{"formula": "Zn8Ge8WTe7O48", "sg": "P312", "xc": "r²SCANh", "mean atomic volume [Å^3/atom]": 10.7}
{"formula": "Mg3Ag6Zn", "sg": "P4mm", "xc": "r2SCAN", "mean atomic volume [Å^3/atom]": 17.3}
{"formula": "Ru3Nb2Mg", "sg": "P4/mmm", "xc": "r2SCAN", "mean atomic volume [Å^3/atom]": 15.7}
{"formula": "ordered CdTe0.25S0.75", "sg": "R3m", "xc": "HSE06+D3", "mean atomic volume [Å^3/atom]": 26.5}
{"formula": "GdBiCr2O8", "sg": "Imm2", "xc": "r²SCAN+U", "mean atomic volume [Å^3/atom]": 13.9}
{"formula": "GaLiCs2P2", "sg": "Ibam", "xc": "r²SCAN+rVV10", "mean atomic volume [Å^3/atom]": 26.7}
{"formula": "YPd3Au2", "sg": "P6/mmm", "xc": "r2SCAN", "mean atomic volume [Å^3/atom]": 18.7}
{"formula": "Nd2Te5", "sg": "Cmcm", "xc": "r²SCAN+D4", "mean atomic volume [Å^3/atom]": 31.3, "experiment": "volume = 30.62 Å³/atom (diffraction)"}